First-principles data

Calculations on PmUSn3 (space group Immm, No. 71) with r2SCAN yield a volume of 28 Å³ per atom.
With r2SCAN, we obtain for MgVBe2 (space group P3m1, No. 156) a volume of 13 Å³ per atom.
With r2SCAN, we obtain for W2NiC2 (space group Pnma, No. 62) a volume of 10 Å³ per atom.
Calculations on Sr3VSb3 (space group Pnma, No. 62) with r2SCAN yield a volume of 34 Å³ per atom.
Calculations on MnN2 (space group P-4m2) with r2SCAN yield a volume of 13 Å³ per atom.
With r2SCAN+rVV10, we obtain for Mg3(BO3)(OH)3 (space group P-6m2, No. 187) a volume of 13 Å³ per atom. In the lab, Mg3(BO3)(OH)3 (P63/m) shows a volume of 8.27 Å³/atom (diffraction).
Calculations on Mg3WP4 (space group P-1, No. 2) with r2SCAN+rVV10 yield a volume of 19 Å³ per atom.
With r2SCAN, we obtain for TlAuSe2 (space group P4/mbm, No. 127) a volume of 28 Å³ per atom.
Calculations on La3MoN5 (space group P4/ncc, No. 130) (no spin) with r2SCAN yield a volume of 16 Å³ per atom.
With r2SCAN+rVV10, we obtain for B3N3I2 (space group Pc, No. 7) a volume of 17 Å³ per atom.
Calculations on Y2MoO7 (space group P-1, No. 2) with r2SCAN+rVV10 yield a volume of 13 Å³ per atom.
With OFR2, we obtain for FeCoP (space group P-62m) a volume of 11 Å³ per atom.
Calculations on Ge2Si2Te3 (space group R-3m, No. 166) with optB86b-vdW yield a volume of 27 Å³ per atom.
Calculations on Au2CSe (space group P1, No. 1) with r2SCAN+rVV10 yield a volume of 20 Å³ per atom.
With r2SCAN, we obtain for FePtSi2 (space group P2_1/m, No. 11) a volume of 13 Å³ per atom.
Calculations on AlCrO4F (space group R3m, No. 160) with r2SCAN+rVV10 yield a volume of 14 Å³ per atom.